First-principles data

Crystal	Space group	System	Method	Result	measured
Co4B3	C2/c	+1% uniaxial strain along [001]	PBE	cell parameter a 6.288 Å; unit cell dimension b 4.886 Å; unit-cell edge length c 7.723 Å; density 7.649 g cm⁻³; average nearest-neighbor distance 1.968 Å; shortest Co–neighbor distance in the first coordination shell 2.011 Å	-
C40 CrSi2	P6222	+2% uniaxial strain along [0001]	PBEsol	cell parameter a 4.348 Å; unit-cell edge length c 6.442 Å; density 5.108 g cm⁻³; average nearest-neighbor distance 2.487 Å; shortest Cr–neighbor distance in the first coordination shell 2.488 Å; maximum distance from Cr to its first-shell neighbors 2.513 Å	unstrained CrSi2 (P6222): density 5 g/cm³ (300 K); unstrained CrSi2 (hexagonal, P6222): a = 4.428, c = 6.363 Å
CoNiCu2	R-3m	-	PBEsol	cell parameter a 2.469 Å; unit-cell edge length c 24.61 Å; density 9.385 g cm⁻³; average nearest-neighbor distance 2.469 Å	-
AlGa3O6	R3, No. 146	-1% (0001) biaxial strain	PBE	cell parameter a 4.946 Å; unit-cell edge length c 13.58 Å; density 5.752 g cm⁻³; average nearest-neighbor distance 1.915 Å; shortest Al–neighbor distance in the first coordination shell 1.886 Å; maximum distance from Al to its first-shell neighbors 1.978 Å	-
Pb7S4Se3	R-3m, No. 166	uniaxially strained by +0.75% along [0001]	PBE	cell parameter a 4.300 Å; unit-cell edge length c 74.49 Å; density 7.583 g cm⁻³; average nearest-neighbor distance 3.039 Å; shortest S–neighbor distance in the first coordination shell 3.016 Å; maximum distance from S to its first-shell neighbors 3.020 Å	-
Li2AgSb	Cmcm, No. 63	+0.8% (001) biaxial strain	PBE	cell parameter a 8.157 Å; unit cell dimension b 7.446 Å; unit-cell edge length c 5.522 Å; density 4.822 g cm⁻³; average nearest-neighbor distance 2.798 Å; shortest Sb–neighbor distance in the first coordination shell 2.740 Å	-
Cu2CoSnSe4	Fmm2	-3% uniaxial strain along [001]	PBEsol	cell parameter a 8.005 Å; unit cell dimension b 8.073 Å; unit-cell edge length c 10.73 Å; density 5.948 g cm⁻³; average nearest-neighbor distance 2.365 Å; shortest Sn–neighbor distance in the first coordination shell 2.636 Å	unstrained Cu2CoSnSe4 (tetragonal, I-42m): density 5.6699 g/cm³ (X-ray density)
Fe4Zn13Si4	F-43m, No. 216	-	PBE	cell parameter a 10.69 Å	-
Co3NiSi8	Cmmm, No. 65	-1.5% (001) biaxial strain	PBEsol	cell parameter a 7.426 Å; unit cell dimension b 10.49 Å; unit-cell edge length c 3.808 Å; density 5.154 g cm⁻³; average nearest-neighbor distance 2.275 Å; shortest Co–neighbor distance in the first coordination shell 2.267 Å	-
Pb3ZrTi2O9	Pmm2, No. 25	-	PBEsol	cell parameter a 3.958 Å; unit cell dimension b 11.77 Å; unit-cell edge length c 4.286 Å; density 7.921 g cm⁻³; average nearest-neighbor distance 2.017 Å	-
FeB-type hafnium monosilicide	-	+1% (001) biaxial strain	PBEsol	cell parameter a 6.907 Å; unit cell dimension b 3.804 Å; unit-cell edge length c 5.184 Å; density 10.07 g cm⁻³; average nearest-neighbor distance 2.579 Å; shortest Si–neighbor distance in the first coordination shell 2.471 Å	HfSi (Pnma): a = 6.889, b = 3.772, c = 5.223 Å (diffraction, on the paper's own axes); unstrained HfSi (FeB type, Pnma): density 10.27 g/cm³
SrZnOsO4	I4mm, No. 107	under an applied pressure of 1.5 GPa	PBEsol	cell parameter a 3.770 Å; unit-cell edge length c 12.48 Å; density 7.622 g cm⁻³; average nearest-neighbor distance 1.975 Å; shortest O–neighbor distance in the first coordination shell 1.886 Å; maximum distance from O to its first-shell neighbors 2.146 Å	-
Mn3IrGe	P212121, No. 19	-	PBE	cell parameter a 6.522 Å; unit cell dimension b 6.563 Å; unit-cell edge length c 6.603 Å	-
CeAu4Si2	Cmmm, No. 65	+1.5% (100) biaxial strain	PBE	cell parameter a 4.311 Å; unit cell dimension b 14.18 Å; unit-cell edge length c 4.435 Å; density 12.06 g cm⁻³; average nearest-neighbor distance 2.591 Å; shortest Si–neighbor distance in the first coordination shell 2.363 Å	-
Hf5ZrCN5	Cm	-2.4% uniaxial strain along [001]	r2SCAN	cell parameter a 16.84 Å; unit cell dimension b 3.237 Å; unit-cell edge length c 5.451 Å; density 12.62 g cm⁻³; average nearest-neighbor distance 2.237 Å; shortest Hf–neighbor distance in the first coordination shell 2.213 Å	-
HfTlAlBi2	P-4m2, No. 115	-	PBEsol	cell parameter a 4.150 Å; unit-cell edge length c 8.964 Å; density 8.905 g cm⁻³; average nearest-neighbor distance 2.985 Å; shortest Bi–neighbor distance in the first coordination shell 2.944 Å; maximum distance from Bi to its first-shell neighbors 3.168 Å	-